Compound; Space group; System; Method; Remark; Result; experiment
Sc2TeS; P63/mmc; -3.6% biaxial strain in the (0001) plane, other dimensions held; GGA-PBEsol; -; "electronic density of states near the Fermi level (within about 0.2 eV) 0.260 states/eV per atom; strain energy per atom 35.15 meV atom⁻¹; average in-plane stress (tensile positive) -8.387 GPa"; -
NaScBi2O6; R3; +1.5% biaxial strain in the (0001) plane; GGA-PBEsol; -; "strain energy per atom 4.143 meV atom⁻¹; average in-plane stress (tensile positive) 3.141 GPa"; -
MoPt4; I4/m; -1% biaxial strain in the (001) plane; GGA-PBEsol; -; V/N 15 Å^3/atom; -
PtZn5; P2/m; -; r²SCAN; -; "cell length a 3.862 Å; b-axis length 3.716 Å; c 6.149 Å; mass density 10.35 g/cm3; mean distance to the closest neighbouring atom 2.676 Å; mean nearest-neighbour (NN) distance of platinum for a coordination number of 12 2.705 Å"; -
TiMo5Si4; P4/mmm; -; MACE-MPA-0 (machine-learned potential); -; V/N 15 Å^3/atom; -
Mn2F3I; Cm; -; PBEsol+SOC; not the ground state; magnetization M 1.7 μ_B/atom; -
InAlP2; R3m; +1% biaxial strain in the (11-20) plane; GW (G₀W₀@HSE06); -; calculated band gap Eg 2.1 eV; In0.5Al0.5P (zincblende random alloy, F-43m): smallest direct gap 2.6 eV (film, low-temperature optical absorption)
NbPdPt; Imm2; on the lattice of NbCoPd; HSE; doubtful; calculated band gap Eg 0.0 eV; -
Ca3Cd2Se4Te; Cm; -; GGA-PBEsol; -; enthalpy of formation -1.3 eV atom⁻¹; -
NaAgTiF6; P312; -; r²SCAN; doubtful; hole effective mass (harmonic mean over directions) 8.621 mₑ; -
SrN3Cl; P21/m; -; r²SCAN; doubtful; hole effective mass (harmonic mean over directions) 9.254 mₑ; -
VAu4; I4/mmm; -; MACE-MPA-0 (machine-learned potential); -; lowest optical phonon frequency at Γ (imaginary shown as negative) 40.49 cm⁻¹; -
FeB-type HfSi; -; -; PET-OMAD-S (machine-learned potential); without LO-TO splitting; highest optical phonon frequency at Γ 396 cm⁻¹; -
Hf6N2O; P-31m; at 2.5 GPa; HISS; -; calculated band gap Eg 0.0 eV; -
CaTi2O5; Pmmn; -; BEEF-vdW; -; calculated smallest valence-to-conduction band gap at the same k-point 3.047 eV; -
Mg2Si2PAs3; C2; -; GGA-PBEsol; doubtful; low-frequency dielectric constant 12; -